1. ordered Cd0.125Zn0.875O (space group #156): HSE atomic volume 12 Å3/atom
2. Mg2OsH6 (space group Fm-3m): r²SCAN atomic volume 8 Å3/atom
3. TiFePd6 (space group #123): r2SCAN+rVV10 atomic volume 14 Å3/atom
4. Cu2SiSe3 (space group #9): r²SCAN atomic volume 21 Å3/atom
5. Ta3MnFe8 (space group R3m): r²SCAN atomic volume 13 Å3/atom
6. Sc4Te3 (space group #220): r²SCAN atomic volume 23 Å3/atom
7. SrCrO(BO3) (space group Pnma): r2SCAN+U atomic volume 12 Å3/atom
8. Mg2Si (space group #225): r²SCAN atomic volume 21 Å3/atom; vs expt.: volume 21.22 Å³/atom (diffraction)